DFT results

We ran PBE+D3(BJ) on AlBN₂ (space group #38) and found that its unit cell dimension a is 6.556 angstrom, its lattice parameter b is 2.763 angstrom, its cell parameter along the c axis is 15.00 angstrom, its D_calc is 2.413 g/cm^3 and its mean distance to the closest neighbouring atom is 1.560 angstrom. When MnCo (space group #187) is calculated with DFT (PBEsol), the volume is 10.0 Å3/atom. We ran DFT (PBEsol) on Sr₂TiFeO₆ (space group #225) (-1.5% strain applied along the [110] axis) (remark: doubtful) and found that its volume is 11.0 Å3/atom. When AlCl₃ (space group #12) (+0.5% strain applied along the [010] axis) is calculated with PET-OMAD-S+D3(BJ) (machine-learned potential), the volume is 21.2 Å3/atom. Measurements on unstrained AlCl3 (C2/m) find a volume of 22.09 Å³/atom (diffraction). When CuGaF2Cl2 (space group P4mm) is calculated with DFT-LDA (remark: doubtful), the softest optical mode frequency at q = 0 (negative if unstable) is -118.6 cm^-1. When a two-dimensional (2D) nanosheet of MnBi₂Te₄ is calculated with r2SCAN meta-GGA, the electron affinity (EA) is 4.00 eV. When ErRh3C (space group Pm-3m) is calculated with DFT (PBEsol), the unit cell dimension a is 4.113 angstrom, the D_calc is 11.64 g/cm^3 and the mean distance to the closest neighbouring atom is 2.227 angstrom. We ran MS2 on Ta4NbVC4 (space group C2/m) and found that its electronic DOS in a window of about ±0.2 eV centered on the Fermi energy is 0.345 states/eV per atom. When Ga₃ScO₆ (space group #146) is calculated with DFT (PBE), the E_f is -2.19 eV per atom. When GaAl₂B₂N₅ (space group #160) is calculated with DFT (PBE), the m_e* is 0.41 m0. We ran DFT (PBE) on α-cristobalite SiO₂ (space group #92) and found that its volume is 15.4 Å3/atom. In experiments on it, the volume is 14.35 Å³/atom (diffraction). We ran r2SCAN+D3(BJ) on spinel Si₃N₄ (biaxially strained by -1.5% in the (001) plane) (remark: doubtful) and found that its hole effective mass (harmonic mean over directions) is 0.762 m0. When Ag₆SiWO₈ (space group #146) is calculated with HSE06 hybrid DFT, the theoretical energy gap is 2.04 eV. When Ni8SiGe3 (space group P-6m2) (at 8 GPa) is calculated with DFT (PBE), the electronic DOS in a window of about ±0.4 eV centered on the Fermi energy is 0.534 states/eV per atom. We ran r2SCAN meta-GGA on BaAlBO₃F₂ (space group #190) (+1.5% strain applied along the [0001] axis) and found that its volume is 12.2 Å3/atom. As measured, unstrained BaAlBO3F2 (P63/m) has a volume of 12.12 Å³/atom (diffraction). When KTiO₃ (space group #99) is calculated with DFT (PBE), the electronic DOS in a window of about ±0.2 eV centered on the Fermi energy is 0.535 states/eV per atom. We ran HSE06@PBE on SrMg₂Bi₂ (space group #164) and found that its theoretical energy gap is 1.03 eV. We ran DFT (PBEsol) on TiMoN₂ (space group #164) (biaxially strained by +0.5% in the (0001) plane) and found that its volume is 9.7 Å3/atom. When Mg₄As₂S (space group #187) (ordered, space group P6̄m2, 50% unlike pairs) is calculated with r2SCAN meta-GGA (remark: doubtful: it includes the strain energy of another functional's geometry), the energy per atom referenced to the P6̄m2-ordered phase with 100% unlike pairs is 131.7 meV/atom. We ran PET-OMat-S+D3(BJ) (machine-learned potential) on Al₄TeSeS₂ (space group #156) and found that its volume is 24.2 Å3/atom. When Co₂PF (space group #166) is calculated with DFT-LDA (remark: doubtful: it includes the strain energy of another functional's geometry), the E_f is -0.74 eV per atom. When In₂NP (space group #31) is calculated with PBE+D3(BJ) (remark: without LO-TO splitting), the top zone-centre optical mode is 499 cm^-1. We ran DFT (PBEsol) on CaSrSn2O6 (space group Amm2) and found that its volume is 13.3 Å3/atom. When delafossite ScCuO₂ (space group #166) (under 1.5 GPa pressure) is calculated with DFT (PBEsol) (remark: doubtful), the hole effective mass (harmonic mean over directions) is 0.884 m0. When Rb₂KNbO₈ (space group #121) is calculated with DFT (PBEsol), the volume is 15.9 Å3/atom. When Sr₆CN₂Te (space group #123) (under 6 GPa pressure) is calculated with DFT (PBEsol), the volume change is -9.646 %. We ran HSE06@PBE on a two-dimensional (2D) nanosheet of InS (-0.5% in-plane biaxial strain) and found that its theoretical energy gap is 2.72 eV. When ZrAgZnC2 (space group I-4m2) is calculated with PET-OMAD-S (machine-learned potential), the shear modulus (VRH average) is 15.72 GPa, the isotropic Young's modulus in the Voigt–Reuss–Hill (VRH) scheme is 44.88 GPa, the elastic stiffness coefficient c11 is 142.1 GPa, the elastic stiffness coefficient c12 is 106.1 GPa, the elastic stiffness coefficient c13 is 69.52 GPa and the elastic stiffness coefficient c33 is 153.4 GPa. When VCr₃C₄ (space group #47) is calculated with PBE+rVV10L, the electronic DOS in a window of about ±0.2 eV centered on the Fermi energy is 0.926 states/eV per atom, the spin polarization ratio near the Fermi energy is 39.80 % and the largest on-site spin moment is 1.262 Bohr magnetons. When a two-dimensional (2D) nanosheet of Sb₂SeTe₂ (+2.4% in-plane biaxial strain) is calculated with DFT-LDA, the energy relative to the unstrained structure is 9.179 meV/atom and the mean in-plane stress (σ_xx + σ_yy)/2 (negative in compression) is 1.961 N/m. We ran DFT (PBEsol) on ZrTi2 (space group P6/mmm) (+1.5% biaxial strain in the (0001) plane, other dimensions held) and found that its electronic DOS in a window of about ±0.2 eV centered on the Fermi energy is 1.105 states/eV per atom, its Fermi velocity averaged over the Fermi surface is 2.371 10⁵ m/s, its energy relative to the unstrained structure is 4.854 meV/atom and its average in-plane stress (σ_xx + σ_yy)/2 (tensile > 0) is 3.810 GPa. When Ga₂B₃N₃P₂ (space group #8) (lattice parameters set to Al₂B₃N₃P₂ values) is calculated with r2SCAN meta-GGA, the m_e* is 0.41 m0.